{"formula": "IrPt₂Te₆", "sg": "C2/m", "xc": "PET-OMAD-S (machine-learned potential)", "isotropic shear modulus μ (Hill approximation) [GPa]": 25.60, "Hill-averaged Young's modulus [GPa]": 67.92}
{"formula": "Y2InN3", "sg": "Immm", "xc": "PET-OMat-S+D3(BJ) (machine-learned potential)", "isotropic shear modulus μ (Hill approximation) [GPa]": 94.26, "Hill-averaged Young's modulus [GPa]": 236.3, "VRH Poisson's ratio": 0.253, "longitudinal wave velocity of the polycrystalline aggregate [km/s]": 6.541, "vt (polycrystal) [km/s]": 3.759, "θD from elastic constants [K]": 517.2}
{"formula": "simple cubic elemental tin", "xc": "DFT (PBEsol)", "isotropic shear modulus μ (Hill approximation) [GPa]": 13.45, "Hill-averaged Young's modulus [GPa]": 37.30, "elastic constant C11 [GPa]": 128.0, "elastic constant C12 [GPa]": 17.99, "elastic constant C44 [GPa]": 2.20, "VRH Poisson's ratio": 0.386, "experiment": "Sn (I41/amd): shear modulus = 18.4 GPa (cast), Poisson's ratio = 0.36; Sn (β, I41/amd): Young's modulus = 54 GPa"}
{"formula": "InGaSb₂", "sg": "P3m1", "xc": "DFT-LDA", "remark": "doubtful", "isotropic shear modulus μ (Hill approximation) [GPa]": 25.56, "Hill-averaged Young's modulus [GPa]": 65.44, "elastic constant C11 [GPa]": 84.27, "elastic constant C12 [GPa]": 34.25, "elastic constant C13 [GPa]": 26.31, "elastic constant C33 [GPa]": 105.0}
{"formula": "ZrTiGe₂", "sg": "Pmma", "xc": "PET-OMat-S (machine-learned potential)", "isotropic shear modulus μ (Hill approximation) [GPa]": 39.68, "Hill-averaged Young's modulus [GPa]": 106.3}
{"formula": "gamma′-tetracobalt nitride", "xc": "PET-OMat-S (machine-learned potential)", "isotropic shear modulus μ (Hill approximation) [GPa]": 99.38, "Hill-averaged Young's modulus [GPa]": 258.0, "elastic constant C11 [GPa]": 386.7, "elastic constant C12 [GPa]": 125.8, "elastic constant C44 [GPa]": 82.75, "VRH Poisson's ratio": 0.298}
{"formula": "dimagnesium plumbide", "sg": "Fm3̄m", "xc": "CHGNet 0.3.0 (machine-learned potential)", "isotropic shear modulus μ (Hill approximation) [GPa]": 0.84, "Hill-averaged Young's modulus [GPa]": 2.50, "elastic constant C11 [GPa]": 32.11, "elastic constant C12 [GPa]": 29.40, "elastic constant C44 [GPa]": 0.61, "VRH Poisson's ratio": 0.486, "experiment": "shear modulus = 28.4 GPa (Voigt average from measured stiffnesses), Young's modulus = 68.2 GPa, C11 = 71.7 GPa, C12 = 22.1 GPa, C44 = 30.9 GPa, Poisson's ratio = 0.21"}
{"formula": "TiSi", "sg": "Cmmm", "xc": "PET-MAD-S 1.6 (machine-learned potential)", "isotropic shear modulus μ (Hill approximation) [GPa]": 56.86, "Hill-averaged Young's modulus [GPa]": 149.3, "VRH Poisson's ratio": 0.313, "longitudinal wave velocity of the polycrystalline aggregate [km/s]": 6.931, "vt (polycrystal) [km/s]": 3.618, "θD from elastic constants [K]": 494.0, "experiment": "TiSi (Pnma): Young's modulus = 264 GPa (polycrystal, nanoindentation at 50 mN)"}
{"formula": "cubic perovskite CsCaF3", "sg": "Pm-3m", "xc": "PET-OMat-S (machine-learned potential)", "isotropic shear modulus μ (Hill approximation) [GPa]": 27.06, "Hill-averaged Young's modulus [GPa]": 68.11, "elastic constant C11 [GPa]": 91.83, "elastic constant C12 [GPa]": 24.61, "elastic constant C44 [GPa]": 23.40, "VRH Poisson's ratio": 0.259, "experiment": "shear modulus = 30.6 GPa (Voigt average of measured elastic constants), C11 = 102 GPa, C12 = 25.3 GPa, C44 = 25.5 GPa"}
{"formula": "Co₃PtNi₃", "sg": "R3m", "xc": "PET-OMat-S (machine-learned potential)", "isotropic shear modulus μ (Hill approximation) [GPa]": 96.08, "Hill-averaged Young's modulus [GPa]": 249.7, "elastic constant C11 [GPa]": 375.6, "elastic constant C12 [GPa]": 147.7, "elastic constant C13 [GPa]": 113.6, "elastic constant C33 [GPa]": 366.7}
{"formula": "CoCu₂", "sg": "P3̄m1", "xc": "EAM (force field)", "isotropic shear modulus μ (Hill approximation) [GPa]": 55.89, "Hill-averaged Young's modulus [GPa]": 147.1, "elastic constant C11 [GPa]": 235.8, "elastic constant C12 [GPa]": 97.40, "elastic constant C13 [GPa]": 72.30, "elastic constant C33 [GPa]": 245.0}
{"formula": "Na₆SbBi", "sg": "P6̄m2", "xc": "PET-MAD-S 1.6 (machine-learned potential)", "isotropic shear modulus μ (Hill approximation) [GPa]": 10.68, "Hill-averaged Young's modulus [GPa]": 27.17, "elastic constant C11 [GPa]": 42.62, "elastic constant C12 [GPa]": 15.77, "elastic constant C13 [GPa]": 5.27, "elastic constant C33 [GPa]": 41.92}